{"compound": "Heusler Ni2ZrIn", "space_group": "Fm-3m, cubic", "method": "r²SCAN", "volume [Å^3/atom]": 15.4}
{"compound": "cubic spinel ZnIn2S4", "method": "r²SCAN+rVV10", "volume [Å^3/atom]": 21.3, "measured": "volume = 21.21 Å³/atom (diffraction)"}
{"compound": "intermetallic Ba2Pd", "space_group": "Pnma, orthorhombic", "method": "r²SCAN", "volume [Å^3/atom]": 38.0}
{"compound": "ordered Hg0.5Zn0.5I2", "space_group": "Pban, orthorhombic", "method": "vdW-DF-cx", "volume [Å^3/atom]": 37.8}
{"compound": "NaIrHgH6", "space_group": "F-43m", "method": "r²SCAN", "volume [Å^3/atom]": 9.5}
{"compound": "SrAgSb", "space_group": "P63/mmc", "method": "r²SCAN+rVV10", "volume [Å^3/atom]": 28.0, "measured": "volume = 27.93 Å³/atom (diffraction)"}
{"compound": "gadolinium cobalt boride GdCo3B2", "space_group": "P6/mmm, hexagonal", "method": "r²SCAN", "volume [Å^3/atom]": 10.8, "measured": "volume = 11.15 Å³/atom (diffraction)"}
{"compound": "wolframite-type GaTaO4", "space_group": "P2/c", "method": "r²SCAN", "volume [Å^3/atom]": 10.6}
{"compound": "B2 ScRh", "space_group": "Pm-3m, cubic", "method": "r²SCAN", "volume [Å^3/atom]": 16.6, "measured": "volume = 16.45 Å³/atom (diffraction)"}
{"compound": "intermetallic Li2AuBi", "space_group": "Cmcm, orthorhombic", "method": "r²SCAN", "volume [Å^3/atom]": 21.2, "measured": "Li2AuBi (F-43m): volume = 18.38 Å³/atom (diffraction)"}
{"compound": "LaPdO2Cl", "space_group": "Pnma, orthorhombic", "method": "r²SCAN", "volume [Å^3/atom]": 17.7}
{"compound": "silver oxide Ag3O", "space_group": "P63/mcm, hexagonal", "method": "r²SCAN", "volume [Å^3/atom]": 15.4, "measured": "Ag3O (P-31m): volume = 15.16 Å³/atom (diffraction)"}